Simulation summary

PBE+D3(BJ) run on delafossite copper indium oxide (R-3m, No. 166) finished: volume = 14.2 Å³/atom; vs experiment: volume 13.60 Å³/atom (diffraction)
DFT-LDA run on Mg2ZnHgSTe3 (Pmm2, No. 25), biaxial ε∥ = +1%, (001) plane finished: mean electron mass = 0.10 m_e
r²SCAN+rVV10 run on ZrSSe (C2/m, No. 12) (remark: doubtful) finished: mean electron mass = 0.55 m_e
DFT-LDA run on PbAlSiH (P3m1, No. 156) finished: density of states at the Fermi level = 0.153 states/eV per atom, mean Fermi velocity = 5.919 10⁵ m/s
DFT (PBE) run on Ge5Si3 (P3m1, No. 156), biaxial ε∥ = +1%, (0001) plane finished: volume = 22.9 Å³/atom
SevenNet-0 (machine-learned potential) run on Mg2ZrTiO6 (I4mm), at 5 GPa finished: volume = 13.1 Å³/atom
LDA (VWN) run on MgAg6Zn (P4/mmm, No. 123) finished: density of states within about 0.2 eV of the Fermi level = 0.272 states/eV per atom
r2SCAN meta-GGA run on TlAg3Se2 (C2/m, No. 12), biaxial ε∥ = -2.4%, (001) plane finished: longest distance from Se to its first shell of neighbours = 2.782 Å, strain normal to the (001) plane = 3.789 %
r2SCAN meta-GGA run on Mg2Cd3ZnTe6 (C222, No. 21), ε_[100] = -0.5%, uniaxial finished: lattice constant a = 6.425 Å, lattice constant b = 19.41 Å, lattice constant c = 6.448 Å, density = 5.026 g/cm³, mean distance to the nearest neighbour = 2.751 Å, shortest distance from Te to its first shell of neighbours = 2.668 Å
DFT-LDA run on IrPtS2Te2 (Cm, No. 8) finished: energy of formation = -0.34 eV/atom
rev-vdW-DF2 run on W3MoSe4Te4 (P3m1, No. 156) finished: lattice constant a = 3.416 Å, lattice constant c = 27.21 Å, density = 8.896 g/cm³, mean distance to the nearest neighbour = 2.629 Å
DFT (PBE) run on CdZnS2 (P3m1, No. 156) finished: static permittivity = 9.8
DFT (PBEsol) run on Al3PAs2 (P3m1, No. 156) finished: hole mass (harmonic mean over directions) = 0.268 m_e, shear modulus (Hill average) = 41.43 GPa, Young's modulus (Hill average) = 105.3 GPa, elastic constant C11 = 140.2 GPa, elastic constant C12 = 49.50 GPa
DFT (PBE) run on SrRuO3 (SRO) (C2/m, No. 12) finished: lattice constant a = 9.720 Å, lattice constant b = 5.612 Å, lattice constant c = 7.902 Å, density = 5.981 g/cm³, mean distance to the nearest neighbour = 2.150 Å, β of the conventional cell = 113.8 °; vs experiment: SrRuO3 (orthorhombic, Pnma): density 6.484 g/cm³
MACE-MPA-0 (machine-learned potential) run on Cu2SnBi (P-6m2) finished: shear modulus (Hill average) = 20.95 GPa, Young's modulus (Hill average) = 56.72 GPa, elastic constant C11 = 89.53 GPa, elastic constant C12 = 62.66 GPa, elastic constant C13 = 44.66 GPa, elastic constant C33 = 99.27 GPa
PET-OMAD-S (machine-learned potential) run on GaAlSb2 (P-4m2, No. 115) finished: bulk modulus = 48 GPa